Compound	Symmetry	Case	Method	Mean atomic volume [Å3/atom]	experimental value
orthorhombic intermetallic BaZnIn	No. 62	-	r²SCAN	29.0	-
hexagonal calcium zirconium nickel arsenide CaZrNi$_{2}$As$_{2}$	No. 194	-	r²SCAN	17.5	-
monoclinic rubidium oxide RbO$_{3}$	No. 4	-	r²SCAN	17.6	-
triclinic N$_{8}$O$_{16}$MoAs$_{7}$F$_{48}$	No. 2	-	r2SCAN+rVV10	12.1	-
tetragonal intermetallic Pt$_{4}$Zn$_{3}$Al	No. 139	-	r²SCAN	14.2	-
Ti$_{2}$NF$_{2}$ MXene	-	-	r²SCAN	11.2	-
Hg8Cd7TaTe8S8	P1	-	r2SCAN+rVV10	29.9	-
ZnIn2GeN4	Pmn21	-	r²SCAN	13.4	-
orthorhombic intermetallic BaMg$_{10}$Al$_{2}$	No. 69	-	r²SCAN	23.9	-
monoclinic AlCd$_{2}$CuSeS$_{3}$	No. 8	-	r²SCAN	22.4	-
monoclinic indium gallium telluride InGaTe$_{3}$	No. 9	-	HSE	34.7	-
BaCa3Ti4O12	P4/mmm	-	r²SCAN	11.8	-
triclinic yttrium copper antimonide Y$_{3}$Cu$_{3}$Sb$_{4}$	No. 1	treated as non-magnetic	r2SCAN+rVV10	22.6	-
rock-salt InSe	Fm-3m	-	r²SCAN	25.2	-
monoclinic YGeTe$_{3}$	No. 11	-	r²SCAN	33.2	-
orthorhombic thallium silver magnesium chloride Tl$_{23}$AgMg$_{4}$Cl$_{32}$	No. 65	-	HSEsol	32.5	-
alpha2-AlTi$_{3}$	-	-	r²SCAN	16.6	volume = 16.72 Å³/atom (300 K, diffraction)
tetragonal niobium telluride Nb$_{2}$Te	No. 129	-	r²SCAN	22.2	-
trigonal intermetallic HgBi$_{2}$	No. 164	-	r2SCAN+rVV10	32.2	-
TlNdTe4	P4/nbm	-	r2SCAN+rVV10	34.0	-
triclinic strontium magnesium zinc sulfide SrMg$_{8}$Zn$_{15}$S$_{24}$	No. 1	-	r2SCANh	21.1	-
Ba3Al2Si2	Immm	-	r²SCAN	31.6	volume = 29.86 Å³/atom (diffraction)
rhombohedral intermetallic CeIr$_{3}$	No. 166	-	r²SCAN	17.8	volume = 17.65 Å³/atom (diffraction)
orthorhombic intermetallic CaLaSn$_{2}$	No. 38	-	r²SCAN	31.2	-